| Compound | Symmetry | Case | Method | Remark | Result | lab value |
|---|---|---|---|---|---|---|
| K4NiP2S8 | P-1, triclinic | - | DFT (PBEsol) | - | mean atomic volume 25.4 Å³ per atom | - |
| VSn3 | I4/mmm, tetragonal | - | PBEsol+SOC | doubtful: differences from other cells or methods may come from unequal k-meshes, smearings or other settings | largest atomic spin magnetic moment 2.503 μ_B | - |
| SbGaF6 | R-3 | - | DFT (PBEsol) | - | C33 54.40 GPa; C44 34.08 GPa; ν_VRH 0.023; polycrystalline P-wave velocity 3.093 km s⁻¹; transverse wave speed c_T in a polycrystalline solid 2.161 km s⁻¹; Debye temperature from elastic wave velocities 283.6 K | - |
| BaSrScAsO6 | F-43m, cubic | - | r2SCAN+D3(BJ)-ATM | doubtful | harmonic average of the effective mass of holes over crystal directions 1.243 mₑ | - |
| MoWSeS3 | Cm, monoclinic | - | r2SCAN+D3(BJ) | - | maximum zone-centre phonon frequency ω_max of the modelled cell 457.5 cm^-1; ΔH_mix relative to MoWSe4 (P-6m2) and MoWS4 (P-6m2) 1.942 meV per atom | - |
| BaCu2HfS4 | I222, orthorhombic | +2.4% strain applied along the [100] axis | GW (G0W0@r2SCAN) | - | computed electronic band gap 2.17 eV | - |
| BaScSb | P4/nmm, tetragonal | - | HSE12s+SOC | - | computed electronic band gap 0.00 eV | - |
| TiAuAl | F-43m, cubic | - | r2SCAN meta-GGA | - | ρ 8.080 g/cc; average nearest-neighbor distance 2.628 angstrom; lattice parameter a 6.068 angstrom; mean distance d_avg of the 4 nearest atoms from the Ti site 2.628 angstrom | - |
| CaZnSi | P6_3/mmc, hexagonal | - | HSEsol | - | mean atomic volume 20.7 Å³ per atom | - |
| Mg2Pb5S4Se3 | R3m, rhombohedral | - | PET-OMat-S (machine-learned potential) | - | formation energy per atom -0.74 eV atom⁻¹ | - |
| mercuric selenide | Pnma, orthorhombic | under biaxial strain of -1.5% in the (100) plane | rVV10 | - | mean atomic volume 28.6 Å³ per atom | unstrained HgSe (F-43m): volume = 28.07 Å³/atom (diffraction) |
| ordered Al0.8Ga0.2As | Imm2, orthorhombic | - | HSE06 hybrid DFT | - | computed direct band gap 2.168 eV | - |